DFT results

- Au overlayer on Pt(111): RPBE with the computational hydrogen electrode ORR overpotential 0.834 V
- K₂NaScF₆:Cr³⁺ under a pressure of 8 GPa: VASP and PySCF (embedded CASSCF) ²E energy 2.441 eV, Stokes shift of the quartet T2 excited state 0.291 eV, photon energy of the emitted light 1.669 eV
- WS₂ with a WSe₂ content of 50% and niobium doping of 10^20.66 cm⁻³, for a growth temperature of 650 °C and an anion share of 0.3: VASP (PBEsol with hybrid band edges) log10 of the hole concentration in cm⁻³ 20.66, decimal logarithm of the solubility in atoms per cubic centimetre 20.21, dopant supersaturation 0.328 eV
- RbNaLi4Sb2 (R-3m): r²SCAN+rVV10 heat of formation -0.65 eV per atom
- YAg (Pm-3m): PBE computed energy band gap 0.00 eV [lab value: band gap 0 eV (B2 (CsCl type), a metal, no gap)]
- rhombohedral CuSbI (R3̄m): HSE06+D3 computed energy band gap 1.29 eV
- YPb3 (Pm-3m): PBE V/N 29.4 A^3/atom [lab value: volume 27.89 Å³/atom (diffraction)]
- tetragonal Li-Zr-Ga compound LiZrGa₂ (P4/mmm): r²SCAN+rVV10 heat of formation -0.53 eV per atom
- B2 ScAu: r2SCAN V/N 19.4 A^3/atom [lab value: volume 19.14 Å³/atom (diffraction)]
- Ge, doped with 10^20.03 cm⁻³ Ga, grown at 850 °C: VASP (PBEsol) log10 of the hole concentration in cm⁻³ 20.03, decimal logarithm of the solubility in atoms per cubic centimetre 20.93, dopant supersaturation -0.679 eV
- monoclinic Rh₂SnSbP₂ (P2₁): r2SCAN computed energy band gap 0.00 eV
- tetragonal potassium gold sulfide KAuS₂ (P4/mbm): r²SCAN+rVV10 crystal density 5.19 g/cm3, E_compound − E_competing phases -35 meV per atom, E_coh 3.41 eV per atom
- RhZrTe4 (P2/m): r²SCAN+rVV10 V/N 28.0 A^3/atom
- tetragonal uranium tungsten oxide UWO₆ (P4): r²SCAN+D4 computed energy band gap 2.20 eV
- fourfold F beside Y in HfO2, 3.2 nm on 1.4 nm of SiO2: HSE06 trap levels in a multiphonon trap-assisted tunnelling and Tsu-Esaki device model log10 of the gate leakage current density in A/cm² -4.25
- rhombohedral KSb(BO₃)₂ (R3̄): r²SCAN, with faces that PET-OMat relaxed and DFT didn't formation energy ΔEf of a 5 nm nanocrystal, based on slabs optimized with a machine-learning force field alone -2.153 eV per atom
- InGaSeS2 (Cmc21): HSE06+D3 computed energy band gap 2.11 eV
- KAs4O6I (P6/mmm): r²SCAN+rVV10 crystal density 4.29 g/cm3, E_compound − E_competing phases -38 meV per atom, E_coh 4.05 eV per atom
- hexagonal zinc oxide (P6₃mc): r2SCAN crystal density 5.70 g/cm3, E_compound − E_competing phases -964 meV per atom, E_coh 3.76 eV per atom [lab value: ZnO (hexagonal, P63mc): density 5606 kg/m³ (293 K), cohesive energy 724 kJ/mol (atomization energy at 0 K)]
- cubic palladium thorium selenide Pd₃ThSe₄ (Pm3̄n): r2SCAN net spin moment 0.00 μB/atom
- monoclinic calcium amide (C2/m), (001)-oriented surface: r²SCAN+rVV10 surface energy 0.15 J/m2
- ruthenium (0001) with an overlayer of copper (strain −1%, temperature 200 °C, pressure 10 Pa): VASP (RPBE) (remark: counted from water less hydrogen) energy of O(ads) 0.81 eV
- hexagonal molybdenum nickel arsenide MoNi₂As₃ (P6̄m2): r2SCAN net spin moment 0.00 μB/atom
- SiC: 4H-SiC with 3 C and 1 O added, and 2 Si removed, structure 603d1a: r2SCAN relative energy (starting structure = 0) -1.84 eV